Computed values

Compound & Symmetry & Case & Functional & Remark & Volume [Å³ per atom] & experiment \\
\hline
ferroelectric lithium metaniobate & - & -1% biaxial strain in the (11-20) plane & GGA-PBEsol & - & 10.4 & unstrained LiNbO3 (R3c): volume = 10.63 Å³/atom (293 K, diffraction) \\
GaHg3Sr & I4mm, No. 107 & - & r²SCAN+D3(BJ) & - & 24.8 & - \\
elemental fluorine & R-3m, No. 166 & at 1 GPa & r²SCAN+D3(BJ) & doubtful: two programs disagree under rVV10 & 13.0 & - \\
V2Al & I4/mmm & - & rev-vdW-DF2 & - & 14.1 & - \\